Computed values

When tetragonal Co4 Ga3 Ge1 in P4/mmm, no. 123 (+1% [110] uniaxial strain) is calculated with DFT (PBEsol), the volume is 11.6 Å³ per atom.

As measured, unstrained CuAlS2 (I-42d) has a volume of 18.57 Å³/atom (diffraction). We ran r2SCAN meta-GGA on CuAlS2 in P63/mmc (+1.2% uniaxial strain along [11-20]) and found that its volume is 18.6 Å³ per atom.

When Sb4Se3 in R-3m (+1% uniaxial strain along [1-100]) is calculated with r2SCAN+D3(BJ), the volume is 28.4 Å³ per atom.

We ran rigid-ion Morse (force field) on Ruddlesden-Popper Sr3Fe2O6 (remark: not the ground state) and found that its volume is 13.9 Å³ per atom.